DFT-r2SCAN gives zinc-blende InN (remark: doubtful) a GH of 49.79 GPa, a Hill-averaged Young's modulus of 133.5 GPa, a stiffness matrix element C11 of 174.2 GPa, a stiffness matrix element C12 of 122.6 GPa, a stiffness matrix element C44 of 77.17 GPa and a Poisson's ratio (Hill) of 0.341. SevenNet-l3i5 (machine-learned potential) predicts that SnSi5C3Ge3 (space group P3m1) has a GH of 33.97 GPa, a Hill-averaged Young's modulus of 91.69 GPa, a stiffness matrix element C11 of 136.2 GPa, a stiffness matrix element C12 of 64.27 GPa, a stiffness matrix element C13 of 86.95 GPa and a stiffness matrix element C33 of 190.4 GPa. PET-OMat-S (machine-learned potential) gives rhombohedral ordered In0.2Ga0.4Al0.4Sb (space group R3m) a GH of 24.89 GPa, a Hill-averaged Young's modulus of 62.49 GPa, a stiffness matrix element C11 of 79.18 GPa, a stiffness matrix element C12 of 26.11 GPa, a stiffness matrix element C13 of 20.96 GPa and a stiffness matrix element C33 of 88.43 GPa. DFT-PBE predicts that cubic ordered CdTe0.25S0.75 (space group P-43m) has a GH of 15.75 GPa, a Hill-averaged Young's modulus of 42.59 GPa, a mixing enthalpy with respect to F-43m CdTe and F-43m CdS of 30.52 meV atom⁻¹, a Poisson's ratio (Hill) of 0.352, a polycrystalline longitudinal elastic wave velocity vl of 3.748 km/s and a transverse acoustic velocity vT in polycrystalline form of 1.790 km/s. SevenNet-0 (machine-learned potential) predicts that HfZrN2 (space group P4/mmm) has a GH of 98.57 GPa, a Hill-averaged Young's modulus of 263.6 GPa, a stiffness matrix element C11 of 394.5 GPa, a stiffness matrix element C12 of 248.2 GPa, a stiffness matrix element C13 of 166.7 GPa and a stiffness matrix element C33 of 476.2 GPa. DFT-PBEsol gives ScLaBiFeO6 (space group R3) (remark: not the ground state) a GH of 57.65 GPa, a Hill-averaged Young's modulus of 149.1 GPa, a stiffness matrix element C11 of 253.6 GPa, a stiffness matrix element C12 of 123.8 GPa, a stiffness matrix element C13 of 71.01 GPa and a stiffness matrix element C33 of 130.8 GPa. DFT (LDA) gives rhombohedral Na2NbSbO6 (space group R3) a GH of 40.95 GPa, a Hill-averaged Young's modulus of 106.1 GPa, a highest Γ-point phonon frequency of the simulation cell of 721.9 cm-1, a mixing enthalpy with respect to R-3 NaNbO3 and R-3 NaSbO3 of 50.00 meV atom⁻¹, a Poisson's ratio (Hill) of 0.295 and a polycrystalline longitudinal elastic wave velocity vl of 5.488 km/s. DFT-PBEsol predicts that GaSb-I (remark: doubtful: the smearing may have much effect on the result) has a GH of 29.04 GPa, a Hill-averaged Young's modulus of 72.18 GPa, a stiffness matrix element C11 of 74.76 GPa, a stiffness matrix element C12 of 32.84 GPa, a stiffness matrix element C44 of 36.12 GPa and a Poisson's ratio (Hill) of 0.243. Experiment gives it a shear modulus of 34.2 GPa (isotropic average of measured elastic constants), a Young's modulus of 88 GPa (zincblende, isotropic polycrystal average), a C11 of 88.5 GPa (cubic, 298 K), a C12 of 40.23 GPa (cubic), a C44 of 43.4 GPa and a Poisson's ratio of 0.31 (zincblende). PET-MAD-S 1.6 (machine-learned potential) gives cubic Li3TlTe3 (space group Pm-3m) a GH of 12.79 GPa, a Hill-averaged Young's modulus of 33.08 GPa, a stiffness matrix element C11 of 54.94 GPa, a stiffness matrix element C12 of 12.64 GPa, a stiffness matrix element C44 of 9.02 GPa and a Poisson's ratio (Hill) of 0.294. DFT (LDA) gives SnSiGe2 (space group P-4m2) a GH of 46.94 GPa, a Hill-averaged Young's modulus of 114.7 GPa, a mixing enthalpy with respect to F-43m SiGe and F-43m SnGe of 39.49 meV atom⁻¹, a Poisson's ratio (Hill) of 0.222, a polycrystalline longitudinal elastic wave velocity vl of 5.064 km/s and a transverse acoustic velocity vT in polycrystalline form of 3.028 km/s. PET-OMAD-S+D3(BJ) (machine-learned potential) predicts that trigonal Sn5GeC6 (space group P31m) has a GH of 89.66 GPa, a Hill-averaged Young's modulus of 221.4 GPa, a highest Γ-point phonon frequency of the simulation cell of 682.5 cm-1, a mixing enthalpy with respect to P63mc SnC and P63mc GeC of 13.97 meV atom⁻¹, a Poisson's ratio (Hill) of 0.235 and a calculated Vickers hardness (empirical relation) of 13.54 GPa. SevenNet-l3i5+D3(BJ) (machine-learned potential) gives tetragonal SiS2 (space group I-42d) a GH of 19.42 GPa, a Hill-averaged Young's modulus of 47.20 GPa, a stiffness matrix element C11 of 49.20 GPa, a stiffness matrix element C12 of 1.38 GPa, a stiffness matrix element C13 of 29.86 GPa and a stiffness matrix element C33 of 57.54 GPa. SevenNet-l3i5 (machine-learned potential) gives tetragonal B2PN (space group P-4m2) (remark: doubtful: it relaxed to a cell whose proportions differ from the given one's by over 8%) a GH of 155.7 GPa, a Hill-averaged Young's modulus of 387.5 GPa, a stiffness matrix element C11 of 402.4 GPa, a stiffness matrix element C12 of 113.4 GPa, a stiffness matrix element C13 of 190.7 GPa and a stiffness matrix element C33 of 529.0 GPa. MACE-MPA-0 (machine-learned potential) gives HfZrGe2O8 (space group P422) a GH of 75.00 GPa, a Hill-averaged Young's modulus of 202.3 GPa, a stiffness matrix element C11 of 315.7 GPa, a stiffness matrix element C12 of 202.6 GPa, a stiffness matrix element C13 of 131.1 GPa and a stiffness matrix element C33 of 452.1 GPa. PET-OMAD-S+D3(BJ) (machine-learned potential) predicts that cubic ordered AlAs0.75P0.25 (space group P-43m) has a GH of 37.21 GPa, a Hill-averaged Young's modulus of 96.16 GPa, a highest Γ-point phonon frequency of the simulation cell of 406.8 cm-1, a mixing enthalpy with respect to F-43m AlAs and F-43m AlP of 3.191 meV atom⁻¹, a Poisson's ratio (Hill) of 0.292 and a calculated Vickers hardness (empirical relation) of 5.619 GPa. SevenNet-0 (machine-learned potential) predicts that trigonal VNbCN (space group P3m1) has a GH of 103.0 GPa, a Hill-averaged Young's modulus of 273.9 GPa, a stiffness matrix element C11 of 402.9 GPa, a stiffness matrix element C12 of 193.7 GPa, a stiffness matrix element C13 of 154.8 GPa and a stiffness matrix element C33 of 619.6 GPa. MACE-MPA-0 (machine-learned potential) gives hexagonal In2MnFeO6 (space group P-6m2) (remark: not the ground state) a GH of 58.16 GPa, a Hill-averaged Young's modulus of 154.4 GPa, a stiffness matrix element C11 of 220.9 GPa, a stiffness matrix element C12 of 139.4 GPa, a stiffness matrix element C13 of 98.89 GPa and a stiffness matrix element C33 of 226.1 GPa. rigid-ion Morse (force field) gives cubic ordered Mg0.75Zn0.25O (space group Pm-3m) a GH of 103.5 GPa, a Hill-averaged Young's modulus of 258.7 GPa, a mixing enthalpy with respect to Fm-3m MgO and Fm-3m ZnO of 2.530 meV atom⁻¹, a Poisson's ratio (Hill) of 0.251, a polycrystalline longitudinal elastic wave velocity vl of 8.345 km/s and a transverse acoustic velocity vT in polycrystalline form of 4.815 km/s. PET-OMAD-S (machine-learned potential) gives hexagonal HfWN2 (space group P-6m2) a GH of 187.4 GPa, a Hill-averaged Young's modulus of 463.1 GPa, a stiffness matrix element C11 of 559.4 GPa, a stiffness matrix element C12 of 134.0 GPa, a stiffness matrix element C13 of 165.0 GPa and a stiffness matrix element C33 of 580.2 GPa. DFT (LDA) gives rhombohedral GeBiSbTe4 (space group R3m) a GH of 28.84 GPa, a Hill-averaged Young's modulus of 70.59 GPa, a stiffness matrix element C11 of 90.93 GPa, a stiffness matrix element C12 of 19.79 GPa and a stiffness matrix element C13 of 28.38 GPa. PET-OMat-S (machine-learned potential) predicts that orthorhombic CoCuSi2 (space group Pmn21) (remark: doubtful: it relaxed to a cell whose proportions differ from the given one's by over 8%) has a GH of 38.79 GPa and a Hill-averaged Young's modulus of 106.5 GPa. DFT-PBE predicts that monoclinic ordered Zn0.5Cd0.5SnO3 (space group Cm) has a GH of 52.98 GPa, a Hill-averaged Young's modulus of 135.2 GPa, a highest Γ-point phonon frequency of the simulation cell of 667.5 cm-1, a mixing enthalpy with respect to C2/m ZnSnO3 and C2/m CdSnO3 of 5.660 meV atom⁻¹, a Poisson's ratio (Hill) of 0.276 and a polycrystalline longitudinal elastic wave velocity vl of 5.250 km/s. SevenNet-0+D3(BJ) (machine-learned potential) predicts that rhombohedral ordered ScAl0.5Ga0.5O3 (space group R3) has a GH of 82.37 GPa, a Hill-averaged Young's modulus of 215.3 GPa, a stiffness matrix element C11 of 333.2 GPa, a stiffness matrix element C12 of 166.3 GPa, a stiffness matrix element C13 of 115.7 GPa and a stiffness matrix element C33 of 248.2 GPa. DFT (LDA) predicts that rhombohedral Li2BiAsO6 (space group R3) has a GH of 43.49 GPa, a Hill-averaged Young's modulus of 112.1 GPa, a highest Γ-point phonon frequency of the simulation cell of 625.4 cm-1 and a Poisson's ratio (Hill) of 0.289. PET-MAD-S 1.6+D3(BJ) (machine-learned potential) gives monoclinic ordered BiSbSe1.5Te0.25S1.25 (space group Pm) a GH of 18.96 GPa, a Hill-averaged Young's modulus of 48.38 GPa, a highest Γ-point phonon frequency of the simulation cell of 260.3 cm-1, a mixing enthalpy with respect to R3m Bi2Sb2Se3Te3 and R3m Bi2Sb2Se3S3 of 8.770 meV atom⁻¹ and a Poisson's ratio (Hill) of 0.276. SevenNet-0+D3(BJ) (machine-learned potential) predicts that rhombohedral Sb2STe2 (space group R3m) has a GH of 5.91 GPa, a Hill-averaged Young's modulus of 16.76 GPa, a stiffness matrix element C11 of 54.44 GPa, a stiffness matrix element C12 of 32.75 GPa, a stiffness matrix element C13 of 28.66 GPa and a stiffness matrix element C33 of 34.29 GPa. PET-OMat-S (machine-learned potential) predicts that trigonal Cs3As2I9 (space group P-3m1) has a GH of 3.46 GPa, a Hill-averaged Young's modulus of 8.73 GPa, a stiffness matrix element C11 of 13.71 GPa, a stiffness matrix element C12 of 4.25 GPa, a stiffness matrix element C13 of 2.71 GPa and a stiffness matrix element C33 of 9.63 GPa. MACE-MPA-0 (machine-learned potential) predicts that trigonal Ti3CN2 (space group P-3m1) has a GH of 194.2 GPa, a Hill-averaged Young's modulus of 471.3 GPa, a stiffness matrix element C11 of 525.1 GPa, a stiffness matrix element C12 of 138.5 GPa, a stiffness matrix element C13 of 158.6 GPa and a stiffness matrix element C33 of 503.6 GPa. DFT-PBEsol predicts that trigonal ordered Hg0.5Zn0.5Se0.5Te0.5 (space group P3m1) has a GH of 16.59 GPa, a Hill-averaged Young's modulus of 44.60 GPa, a stiffness matrix element C11 of 65.97 GPa, a stiffness matrix element C12 of 37.16 GPa, a stiffness matrix element C13 of 33.47 GPa and a stiffness matrix element C33 of 93.94 GPa. DFT-PBE predicts that SiGe7 (space group P-43m) (remark: doubtful) has a GH of 43.78 GPa, a Hill-averaged Young's modulus of 105.7 GPa, a Poisson's ratio (Hill) of 0.207, a calculated Vickers hardness (empirical relation) of 6.611 GPa, a polycrystalline longitudinal elastic wave velocity vl of 5.013 km/s and a transverse acoustic velocity vT in polycrystalline form of 3.048 km/s. PET-OMAD-S (machine-learned potential) predicts that BaPbGe2 (space group C2/m) has a GH of 15.57 GPa, a Hill-averaged Young's modulus of 40.99 GPa, a highest Γ-point phonon frequency of the simulation cell of 179.6 cm-1, a Poisson's ratio (Hill) of 0.316, a polycrystalline longitudinal elastic wave velocity vl of 2.796 km/s and a transverse acoustic velocity vT in polycrystalline form of 1.449 km/s. PET-OMat-S (machine-learned potential) predicts that orthorhombic ScVSi4 (space group F222) has a GH of 87.00 GPa, a Hill-averaged Young's modulus of 210.5 GPa, a Poisson's ratio (Hill) of 0.210, a polycrystalline longitudinal elastic wave velocity vl of 7.733 km/s, a transverse acoustic velocity vT in polycrystalline form of 4.686 km/s and a θD from the mean sound velocity of 631.6 K.